Calculated properties

compound & symmetry & system & theory & volume [Å³ per atom] & lab value \\
\hline
UAsS & P4/nmm, tetragonal & - & DFT (r2SCAN) & 21 & volume 20.18 Å³/atom (diffraction) \\
CrPtAu & P4mm, tetragonal & - & DFT (PBE) & 16 & - \\
RbNaCo2O4 & I-4 & - & DFT (r2SCAN) & 14 & - \\
Cs4Sn2I7Br5 & Pm & - & r²SCAN+rVV10 & 40 & - \\
KTlSe2 & R-3m & - & DFT (r2SCAN) & 29 & - \\
ordered Hf$_{0.5}$Zr$_{0.5}$SeS & P3m1, trigonal & - & r²SCAN+rVV10 & 24 & - \\
Ti$_4$WC$_5$ & R$\bar{3}$m, rhombohedral & - & DFT (r2SCAN) & 10 & - \\
Ba$_2$(SO$_3$)(SO$_4$) & P2$_1$/m, monoclinic & - & r²SCANh & 15 & - \\
TaNiIr$_2$ & P4/mmm, tetragonal & - & DFT (r2SCAN) & 14 & - \\
Cs4HfTe4 & P-43m & - & DFT (PBE) & 53 & - \\
Pb$_2$HgCrO$_6$ & P$\bar{1}$, triclinic & NSP calculation & DFT (r2SCAN) & 17 & Pb2HgCrO6 (P-1): volume 16.56 Å³/atom (293 K, diffraction) \\
BaPb$_2$F$_6$ & P$\bar{3}$m1, trigonal & - & PBE0 & 18 & - \\
KMgSb & P4/nmm, tetragonal & - & r²SCAN+rVV10 & 31 & volume 31.65 Å³/atom (diffraction) \\
YMn4Ni2Ge2 & #139 & - & r²SCAN+rVV10 & 16 & - \\
Na$_2$Fe$_7$F$_{18}$ & P1, triclinic & - & r²SCAN+U & 13 & - \\
AgGaSeS & I2$_1$2$_1$2$_1$, orthorhombic & - & DFT (PBE) & 24 & - \\